tetragonal RuCo7 in P4/mmm, no. 123 by SevenNet-l3i5 (machine-learned potential) → bulk modulus 160 GPa
hexagonal Pt6Ge2Si in P-6, no. 174 by PBEsol → bulk modulus 214 GPa
cubic AgBr in F-43m, no. 216 by PBE+D3(BJ) → bulk modulus 32 GPa; vs lab value: AgBr (phase not stated): bulk modulus 40.8 GPa (293 K, cubic, from single-crystal elastic constants)
trigonal SnGe9Si6 in P3m1, no. 156 by PET-MAD-S 1.6 (machine-learned potential) → bulk modulus 71 GPa
CoAgAl2 in P3m1 by EAM (force field) (remark: doubtful: it relaxed to a cell whose proportions differ from the given one's by over 8%) → bulk modulus 104 GPa
FeCo in Pm-3m, on the lattice of BeCo by PBE → bulk modulus 526 GPa; vs lab value: unstrained FeCo (alloy, Im-3m): bulk modulus 188 GPa (300 K, from dynamic elastic moduli)
tetragonal InGaSe2 in P4/mmm, no. 123 by r2SCAN → bulk modulus 62 GPa
monoclinic YInTaNbO8 in P2, no. 3 by MACE-MPA-0 (machine-learned potential) → bulk modulus 138 GPa
zincblende SiSn by PBEsol → bulk modulus 61 GPa
tetragonal Ba2TiTaO6 in P4/mmm, no. 123 by PBE → bulk modulus 164 GPa
trigonal Hg2ZnTe3 in P3m1, no. 156 by PBEsol → bulk modulus 44 GPa
cubic Na2Cd3Te4 in P-43m, no. 215 by PBE+D3(BJ) → bulk modulus 31 GPa
tetragonal TaSiC2 in P-4m2, no. 115 by PET-OMat-S (machine-learned potential) → bulk modulus 189 GPa
trigonal FeCoNi2 in P-3m1, no. 164 by EAM (force field) → bulk modulus 163 GPa
rhombohedral CuCoNi2 in R-3m, no. 166 by PET-OMat-S (machine-learned potential) → bulk modulus 181 GPa
CdMg in P-6m2 by PBE → bulk modulus 42 GPa
hexagonal ScVAlC in P-6m2, no. 187 by PET-OMat-S (machine-learned potential) → bulk modulus 111 GPa
zinc-blende InP in F-43m by AM05 → bulk modulus 64 GPa; vs lab value: bulk modulus 71 GPa (from measured elastic constants)
rhombohedral CdZrH6 in R-3m, no. 166 by SevenNet-l3i5 (machine-learned potential) → bulk modulus 114 GPa
orthorhombic In3P2As in Imm2, no. 44 by GFN1-xTB (tight binding) → bulk modulus 62 GPa
PbGeO4 in Cmmm by PBE → bulk modulus 154 GPa
orthorhombic TiSnS4 in Imma, no. 74 by MACE-MPA-0 (machine-learned potential) → bulk modulus 46 GPa
ScIn2GaO6 in R3 by PBE → bulk modulus 162 GPa
zincblende BP by PBE+D3(BJ) → bulk modulus 171 GPa; vs lab value: bulk modulus 175 GPa (polycrystal, 298 K)
tetragonal In2NAs in P-4m2, no. 115, in the In2NP lattice by PET-OMAD-S (machine-learned potential) → bulk modulus 107 GPa
half-Heusler LiZnN by PBE → bulk modulus 114 GPa
Ba3HfSn2O9 in P4/mmm by MACE-MPA-0 (machine-learned potential) → bulk modulus 141 GPa
orthorhombic GeSbSe in Pnna, no. 52 by PET-OMAD-S+D3(BJ) (machine-learned potential) → bulk modulus 33 GPa
rhombohedral Be3ZnS3Se in R3m, no. 160 by PET-OMat-S (machine-learned potential) → bulk modulus 79 GPa
rhombohedral Li2TaAsO6 in R-3, no. 148 by MACE-MPA-0 (machine-learned potential) → bulk modulus 158 GPa
monoclinic AsB3O6 in C2, no. 5 by PBEsol → bulk modulus 54 GPa
tetragonal CaSrGe2O6 in P4/mmm, no. 123 by rigid-ion Morse (force field) → bulk modulus 207 GPa